DFT results

| formula | symmetry | system | functional | remark | result | observed |
|---|---|---|---|---|---|---|
| YNiB2 | #38 | - | HSE06 | without LO-TO splitting | ω_max(Γ) 1038 cm-1 | - |
| TiNbN2 | #51 | - | r2SCAN | - | ρ_calc 6.943 g/cm³; average nearest-neighbor distance ⟨d_NN⟩ 2.159 Å; unit cell dimension a 5.344 Å; b lattice parameter 2.955 Å; c-axis length 5.112 Å; mean bond length between the Ti site and its 6 nearest neighbours 2.166 Å | - |
| TiPdPb | F-43m | - | PET-OMAD-S (machine-learned potential) | - | mean atomic volume 20.2 Å^3/atom | - |
| Ta7Pt | #139 | - | PBEsol | without LO-TO splitting | ω_max(Γ) 189 cm-1 | - |
| Rb2AuCuTe2 | #12 | - | PBEsol | - | lowest optical phonon frequency at Γ (imaginary shown as negative) 14.67 cm-1; average high-frequency dielectric constant 5.705; n_avg (long-wavelength limit, mean over directions) 2.389 | - |
| D022 TaAl3 | #139 | +1.5% shear strain between [100] and [001] | PET-OMAD-S (machine-learned potential) | - | strain energy per atom 0.937 meV/atom; τ_shear 1.294 GPa | - |
| YNi3Au2 | #191 | on the lattice of YNi3Cu2 | HSE06 | doubtful | lowest optical phonon frequency at Γ (imaginary shown as negative) 16.47 cm-1 | - |
| Sn5GeSi3C | #8 | -1.5% biaxial strain in the (001) plane | r2SCAN | - | lowest optical phonon frequency at Γ (imaginary shown as negative) 53.48 cm-1 | - |
| MoRuRhSi | I4/mmm | - | PBEsol | - | transverse sound velocity v_t of the polycrystalline aggregate 3.916 km/s; θ_D from the mean sound velocity 547.7 K | - |
| Sb3GaS4Te2 | #8 | - | PBEsol | - | mean atomic volume 31.3 Å^3/atom | - |
| Fe2CoPt2Ni | #99 | - | r2SCAN+rVV10 | - | formation energy per atom -0.17 eV per atom | - |
| Mg3TiIr4 | #123 | - | HSE06 | - | calculated energy gap 0.00 eV | - |
| TaAg2Cu3 | #99 | at 4 GPa | HSEsol+SOC | - | N(E) within ~0.2 eV of E_F 0.420 states/eV per atom | - |
| SrErIr4 | F-43m | - | PET-OMat-S (machine-learned potential) | - | Voigt–Reuss–Hill shear modulus 55.65 GPa; aggregate Young's modulus Y (VRH) 150.6 GPa; elastic stiffness c11 231.0 GPa; elastic stiffness c12 141.4 GPa; elastic stiffness c44 64.35 GPa; Poisson's ratio from the Hill-averaged bulk and shear moduli 0.353 | - |
| Nb2Ni4Al3Ge3 | I4/mmm | at 10 GPa | PBEsol | - | mean atomic volume 12.6 Å^3/atom | - |
| ZnTlInSnP4 | #82 | - | SOGGA11 | - | mean atomic volume 24.9 Å^3/atom | - |
| LaTiNO2 | I212121 | - | PBEsol | - | formation energy per atom -2.81 eV per atom | - |
| ordered Mg0.75Hg0.25O | #187 | - | r2SCAN | doubtful: the gap is so narrow that the bands may be inverted | m_e* 0.13 m₀ | - |
| Zr3W | #71 | on the lattice of Ta3W | r2SCAN+D3(BJ)-ATM | - | N(E) within ~0.2 eV of E_F 1.143 states/eV per atom; average Fermi velocity 4.303 10⁵ m/s | - |
| LaSi2 | #191 | - | PBEsol | - | mean atomic volume 20.9 Å^3/atom | - |
| CrB-type HfAl | Cmcm | - | r2SCAN | - | formation energy per atom -0.46 eV per atom | formation enthalpy -79.79 kJ/mol (direct synthesis calorimetry) |
| ordered Cd0.8Hg0.2S0.8Se0.2 | #160 | - | optB86b-vdW | doubtful: the gap is so narrow that the bands may be crossed or inverted | calculated energy gap 0.08 eV | - |
| MgHg2Zn2S5 | Imm2 | - | PET-OMAD-S (machine-learned potential) | - | lowest optical phonon frequency at Γ (imaginary shown as negative) 16.99 cm-1 | - |
| Cd2InN | #194 | - | r2SCAN | - | formation energy per atom 0.37 eV per atom | - |
| Ca5AsP7 | #8 | - | PET-OMAD-S+D3(BJ) (machine-learned potential) | - | transverse sound velocity v_t of the polycrystalline aggregate 3.781 km/s; θ_D from the mean sound velocity 450.6 K | - |
| chalcopyrite ZnSnN2 | - | - | r2SCAN+D3(BJ) | - | mean atomic volume 13.3 Å^3/atom | - |
| Ta4AlSi | #97 | - | HSE06 | - | incompressibility 212 GPa | - |
| Ca3Al2Se6 | #146 | - | TASK | doubtful | m_h* (harmonic average over directions) 3.323 m₀ | - |
| Ta4Mo | R-3m | +2.25% uniaxial strain along [11-20] | SevenNet-l3i5 (machine-learned potential) | - | mean atomic volume 17.8 Å^3/atom | - |
| MgAuCuGa | #216 | - | LDA (VWN) | - | N(E) within ~0.2 eV of E_F 0.233 states/eV per atom; average Fermi velocity 11.99 10⁵ m/s | - |
| PbCd2ZnSe4 | #6 | - | r2SCAN | - | m_h* (harmonic average over directions) 0.821 m₀ | - |
| Na2POF5 | #44 | - | r2SCANh | - | calculated minimum direct energy gap 6.440 eV | - |